Al3B5N4P4 (Cm) by DFT-PBE => volume per atom 12.1 Å3/atom
SrAs2O6 (P-31m, no. 162), pressurized to 2 GPa by PET-OMat-S (machine-learned potential) => volume per atom 12.7 Å3/atom
Ga2AlAs3 (P3m1) by rVV10 => volume per atom 24.1 Å3/atom
CoNi3Si8 (Pm-3m, no. 221), +0.8% isotropic strain within the (110) plane by SevenNet-0 (machine-learned potential) => volume per atom 13.3 Å3/atom
Au3In2Ag (C2/m, no. 12), pressurized to 2 GPa by PET-OMAD-S (machine-learned potential) => volume per atom 18.4 Å3/atom
Sr2NbInO6 (Fm-3m, no. 225), pressurized to 3 GPa by PET-OMat-S+D3(BJ) (machine-learned potential) => volume per atom 13.7 Å3/atom; vs observed: Sr2NbInO6 (P21/c) at ambient pressure: volume 13.35 Å³/atom (diffraction)
KScSn2O6 (Pmm2, no. 25) by DFT-PBEsol => volume per atom 13.5 Å3/atom
Hf3ZrO8 (P-4m2, no. 115), +3% isotropic strain within the (110) plane by DFT-PBE => volume per atom 11.8 Å3/atom
YTaO4 (P-4m2, no. 115) by DFT-PBEsol => volume per atom 11.2 Å3/atom; vs observed: YTaO4 (P2/c): volume 12.25 Å³/atom (diffraction)
Sc2ZnPb (P4/mmm, no. 123), uniaxially strained by +1.5% along [100] by PET-OMat-S (machine-learned potential) => volume per atom 21.7 Å3/atom
ScGaAl2O6 (R3, no. 146) by DFT-PBEsol => volume per atom 9.6 Å3/atom
ZrSSe (P3m1, no. 156) by rev-vdW-DF2 => volume per atom 24.0 Å3/atom
perovskite BaZrS3 (Pnma), -1.5% biaxial strain in the (010) plane by DFT-PBEsol => volume per atom 24.0 Å3/atom
BaSrSnTiO6 (Pmmm, no. 47) by WC => volume per atom 13.1 Å3/atom
half-Heusler MgAuSn, pressurized to 4.5 GPa by DFT-PBEsol => volume per atom 20.9 Å3/atom; vs observed: MgAuSn (F-43m) at ambient pressure: volume 21.95 Å³/atom (diffraction)
BiSb3Se3Te3 (R3m) by rev-vdW-DF2 => volume per atom 31.1 Å3/atom